Simulation summary

| compound | symmetry | system | theory | remark | formation energy [eV per atom] | lab value |
|---|---|---|---|---|---|---|
| cubic LaSn | Pm-3m, cubic | - | WC | - | -0.69 | - |
| monoclinic Au4Pd3Sc2 | C2/m, monoclinic | - | r²SCAN+SOC | doubtful: it includes the strain energy of another functional's geometry | -0.73 | - |
| monoclinic Al2CoSi2 | C2/m, monoclinic | - | mBEEF | doubtful: it includes the strain energy of another functional's geometry | -0.23 | - |
| rhombohedral BrITeZr | R3m, rhombohedral | - | r²SCAN+D3(BJ) | - | -0.82 | - |
| hexagonal Br4H2LuSc | P-62m, hexagonal | - | SevenNet-l3i5+D3(BJ) (machine-learned potential) | - | -1.59 | - |
| trigonal AgAuCl6 | P312, trigonal | - | rMS-RPBEl | - | -0.03 | - |
| trigonal O8P2SrZr | P-3m1, trigonal | - | LAK | - | -3.12 | - |
| hexagonal Bi3CuSe7Si | P63, hexagonal | - | PBEsol | - | -0.33 | - |
| Nb3V2W3 | Immm | - | PET-MAD-S 1.6 (machine-learned potential) | - | -0.02 | - |
| CsCl-type AsU | - | - | LDA | - | -0.37 | AsU (Fm-3m): formation enthalpy = -1.214 eV/atom (298.15 K, National Bureau of Standards selected thermochemical value) |
| trigonal AsGa6P2Sb3 | P3m1, trigonal | - | r²SCAN+D3(BJ) | - | -0.27 | - |
| ZrPt2Mg | P42/mmc | - | r2SCAN | - | -0.96 | - |
| cubic Pt3Sn | Fm-3m, cubic | - | RPA@r²SCAN | doubtful: it includes the strain energy of another functional's geometry | -0.31 | Pt3Sn (Pm-3m): formation enthalpy = -200.8 kJ/mol (298 K, direct calorimetry) |
| rhombohedral SeSn | R-3m, rhombohedral | - | optB88-vdW | - | -0.45 | SeSn (Pnma): formation enthalpy = -88.7 kJ/mol |
| rhombohedral B4MoW | R-3m, rhombohedral | R-3m chemical order, 14% hetero-pairs | RPA@r²SCAN | - | -0.38 | - |
| FeCo2Pd | P3m1 | - | HSE06 | doubtful: it includes the strain energy of another functional's geometry | 0.00 | - |